{"compound": "Pd", "space_group": "Fm-3m, #225", "system": "substitutional arsenic, sublattice concentration 1/27", "method": "r²SCAN+SOC", "mean density of states in a window of roughly ±0.4 eV centred on EF [states/eV per atom]": 1.484}
{"compound": "In6Rh5", "space_group": "Immm, #71", "system": "(001) slab, d_slab = 6.8 Å", "method": "HSE06 hybrid DFT", "mean density of states in a window of roughly ±0.2 eV centred on EF [states/eV per atom]": 0.360}
{"compound": "AlZn4Sr2Ge3", "space_group": "P-4m2, #115", "system": "neutral vacancy on the zinc sublattice (site 1 of 3), 30 atoms per supercell, pure elements as reference", "method": "r2SCAN meta-GGA", "E_form [eV]": 0.98}
{"compound": "Al4Au3PtLa2", "space_group": "P-4m2, #115", "method": "DFT (PBEsol)", "mean density of states in a window of roughly ±0.4 eV centred on EF [states/eV per atom]": 0.575}
{"compound": "In3AgP2Se2", "space_group": "P-4m2, #115", "system": "tellurium on the phosphorus site, sublattice concentration 1/8", "method": "r²SCAN+SOC", "remark": "doubtful: it includes the strain energy of another functional's geometry", "ΔE_sub [eV]": 0.87}
{"compound": "GaAgMg2Te4", "space_group": "I-42m, #121", "system": "aluminum on the gallium site, sublattice concentration 1/4", "method": "HSE06 hybrid DFT", "remark": "doubtful: it includes the strain energy of another functional's geometry", "ΔE_sub [eV]": -0.43}
{"compound": "ordered W0.75Mo0.25S1.75Se0.25", "space_group": "Pm, #6", "system": "phosphorus on the sulfur site (site 6 of 7), sublattice concentration 1/28", "method": "rVV10", "calculated largest gap near EF [eV]": 0.598, "calculated gap between the highest occupied and lowest unoccupied levels [eV]": 0.000}
{"compound": "VB3", "space_group": "C2/m, #12", "method": "r2SCAN meta-GGA", "formation energy [eV atom⁻¹]": -0.55}
{"compound": "Ag3LaSb2", "space_group": "P-3m1, #164", "system": "neutral interstitial lanthanum, periodic cell with 36 atoms", "method": "r2SCAN meta-GGA", "maximum atomic displacement in the host lattice [angstrom]": 0.962}
{"compound": "beta-HgS", "system": "manganese on the mercury site, sublattice concentration 1/16", "method": "BEEF-vdW", "total magnetization of the cell [μ_B]": 4.927, "largest local magnetic moment (spin contribution) [μ_B]": 4.216}
{"compound": "Ga6N2P3As", "space_group": "P3m1, #156", "system": "neutral vacancy on the gallium sublattice (next to 3 N and 1 P), periodic cell with 48 atoms", "method": "DFT-LDA", "remark": "doubtful", "total magnetization of the cell [μ_B]": 0.000, "largest local magnetic moment (spin contribution) [μ_B]": 0.000}
{"compound": "In4Ag15Au", "space_group": "P4/mmm, #123", "system": "neutral vacancy on the silver sublattice (site 5 of 6), 40 atoms per supercell, pure elements as reference", "method": "PET-OMAD-S (machine-learned potential)", "E_form [eV]": 0.76}
{"compound": "Ca4IrZn", "space_group": "C2/c", "system": "(001) surface, 5.5 Å film", "method": "MACE-MPA-0 (machine-learned potential)", "surface energy σ [J/m^2]": 0.35}
{"compound": "VFeO4", "space_group": "Imma, #74", "method": "HSE06 hybrid DFT", "calculated largest gap near EF [eV]": 2.238, "calculated gap between the highest occupied and lowest unoccupied levels [eV]": 2.238, "largest local magnetic moment (spin contribution) [μ_B]": 4.101, "lab value": "VFeO4 (P-1): optical gap 2.1 eV, ordered moment 4.51 μB (for Fe, the largest of three sites, along the ellipse's major axis, at 2 K, by neutron diffraction)"}
{"compound": "rutile IrO2", "system": "gallium on the iridium site, sublattice concentration 1/8", "method": "TPSS", "mean density of states in a window of roughly ±0.4 eV centred on EF [states/eV per atom]": 0.458}
{"compound": "zinc-blende CuI", "system": "(110) slab, d_slab = 8.4 Å", "method": "r2SCAN meta-GGA", "surface energy σ [J/m^2]": 0.14}
{"compound": "Hg2BeTe3", "space_group": "Cm, #8", "system": "silver on the mercury site, sublattice concentration 1/12", "method": "HSE06 hybrid DFT", "calculated largest gap near EF [eV]": 1.138, "calculated gap between the highest occupied and lowest unoccupied levels [eV]": 0.000}
{"compound": "Zn3Cu2Sc2", "space_group": "C2/m, #12", "system": "aluminum on the zinc site (12-fold site), sublattice concentration 1/12", "method": "r²SCAN+rVV10", "remark": "doubtful: it includes the strain energy of another functional's geometry", "ΔE_sub [eV]": -0.22}
{"compound": "In3Pd4Hf", "space_group": "I4/mmm, #139", "method": "HSE06 hybrid DFT", "remark": "doubtful: it includes the strain energy of another functional's geometry", "formation energy [eV atom⁻¹]": -0.80}
{"compound": "HfZrSe4I4", "space_group": "P1", "method": "rev-vdW-DF2", "calculated energy band gap [eV]": 1.03}
{"compound": "Ni3Pt3Ti2", "space_group": "Pmmm, #47", "system": "neutral titanium-on-platinum antisite defect (next to 6 Ni, 2 Pt and 4 Ti), 32 atoms per supercell, pure elements as reference", "method": "AM05", "remark": "doubtful: it includes the strain energy of another functional's geometry", "E_form [eV]": 1.40}
{"compound": "Ga2Pd8Ge", "space_group": "Immm, #71", "system": "(010) slab, d_slab = 10.5 Å", "method": "DFT (PBEsol)", "WF [eV]": 4.95}
{"compound": "GaInScN3", "space_group": "C2, #5", "system": "neutral indium-on-gallium antisite defect (site 2 of 2), 36 atoms per supercell, pure elements as reference", "method": "r²SCAN+D3(BJ)-ATM", "E_form [eV]": 0.54}
{"compound": "Sn4InCu2Au", "space_group": "P-3m1, #164", "system": "nickel on the copper site, sublattice concentration 1/8", "method": "MS-B86bl", "mean density of states in a window of roughly ±0.4 eV centred on EF [states/eV per atom]": 0.420}